DFT results

Compound; Space group; expt.; Method; Remark; Result
Bi1 O6 Sr2 Ti1; P4/mmm; -; LDA; -; "density 6.523 g/cm3; average nearest-neighbour interatomic distance 2.140 Å; lattice constant a 5.740 Å; unit-cell edge length c 4.081 Å; average distance from the Bi site to its 6 nearest neighbors 2.113 Å"
MgZn3Se4; Cm; -; PBE; -; "density 4.549 g/cm3; average nearest-neighbour interatomic distance 2.496 Å; lattice constant a 15.20 Å; b-axis lattice constant 4.101 Å; unit-cell edge length c 7.104 Å; conventional unit cell angle β 117.8 °"
palladium monosilicide; P6_3/mmc; PdSi (MnP type, Pnma): density 7.76 g/cm³; PBE; -; "density 7.010 g/cm3; average nearest-neighbour interatomic distance 2.518 Å; lattice constant a 3.634 Å; unit-cell edge length c 5.574 Å; closest interatomic contact involving palladium 2.518 Å"
L10 PtZn; P4/mmm; a = 2.864, c = 3.51 Å (diffraction); PBE; -; "density 14.79 g/cm3; average nearest-neighbour interatomic distance 2.694 Å; lattice constant a 2.877 Å; unit-cell edge length c 3.533 Å; average distance from the Pt site to its 12 nearest neighbors 2.755 Å"
K1 O2 Tl1; R-3m; a = 3.427 Å (CsCl2I type); PBE; -; "density 6.954 g/cm3; average nearest-neighbour interatomic distance 2.460 Å; lattice constant a 3.506 Å; unit-cell edge length c 18.54 Å; average distance from the K site to its 6 nearest neighbors 2.759 Å"
Cu2 Hg1 Pb1 Te4; I-42m; -; r2SCAN; -; "density 6.965 g/cm3; average nearest-neighbour interatomic distance 2.658 Å; lattice constant a 6.297 Å; unit-cell edge length c 12.57 Å; average distance from the Pb site to its 4 nearest neighbors 2.927 Å"
Fe; Fm-3m; "a = 3.59 Å (fcc, metastable fcc phase); Fe (alpha, Im-3m): density 7.874 g/cm³"; PBEsol; doubtful; "density 9.264 g/cm3; average nearest-neighbour interatomic distance 2.419 Å; lattice constant a 3.421 Å; average distance from the Fe site to its 12 nearest neighbors 2.419 Å"
Ge1 Hf5 N8; Pm; -; LDA; -; "density 8.614 g/cm3; average nearest-neighbour interatomic distance 1.984 Å; lattice constant a 7.938 Å; b-axis lattice constant 3.457 Å; unit-cell edge length c 8.447 Å; conventional unit cell angle β 116.4 °"
Sc2AlBiO6; R3; -; PBE; -; "density 5.739 g/cm3; average nearest-neighbour interatomic distance 2.022 Å; lattice constant a 5.390 Å; unit-cell edge length c 14.56 Å; average distance from the Al site to its 6 nearest neighbors 1.978 Å"
cubic barium chloride; -; "a = 7.311 Å (fluorite); BaCl2 (Pnma): density 3.86 g/cm³ (anhydrous)"; PBE+D3(BJ); -; "density 3.549 g/cm3; average nearest-neighbour interatomic distance 3.163 Å; lattice constant a 7.304 Å; closest interatomic contact involving barium 3.163 Å"
Ba2 O6 Sr1 W1; R-3; -; PBEsol; -; "density 6.833 g/cm3; average nearest-neighbour interatomic distance 2.127 Å; lattice constant a 6.108 Å; unit-cell edge length c 14.49 Å; average distance from the W site to its 6 nearest neighbors 1.935 Å"
C3 Hf1 Si2; I-4m2; -; r2SCAN; -; "density 6.191 g/cm3; average nearest-neighbour interatomic distance 1.953 Å; lattice constant a 3.226 Å; unit-cell edge length c 13.95 Å; average distance from the Hf site to its 4 nearest neighbors 2.126 Å"